hcp Al (space group P63/mmc), -1.6% uniaxial strain along [0001]
functional: vdW-DF2
cell volume per atom: 17 A^3/atom
observed: unstrained Al (Fm-3m): volume 16.60 Å³/atom (diffraction)

Zn6S3Se2Te (space group R3m)
functional: DFT-PBEsol
remark: without LO-TO splitting
highest-frequency Γ mode without LO–TO splitting: 333 cm⁻¹

MoNbTiZn (space group #99)
functional: DFT-PBEsol
Debye temperature from elastic constants: 338.7 K

SeSnTe (space group #164), -3% isotropic strain within the (0001) plane
functional: rVV10
lattice strain perpendicular to the (0001) planes: 7.293 %

GaSeI (space group P21/m)
functional: r2SCAN+D3(BJ)
calculated band gap: 1.1 eV

HfPd₆Zn (space group #123)
functional: DFT-PBEsol
cell volume per atom: 15 A^3/atom

S₂Ti (space group #8)
functional: r2SCAN+D3(BJ)
remark: doubtful: so small a gap may close between the k-points
calculated band gap: 0.1 eV
observed: S2Ti (CdI2 type, P-3m1): band gap 0.3 eV (single crystal)

PtTe2 (space group P-3m1), -2.4% biaxial strain in the (0001) plane
functional: DFT-r2SCAN
remark: doubtful
average Fermi velocity: 4.483 10⁵ m/s
mean in-plane stress σ∥ (positive = tensile): -3.053 GPa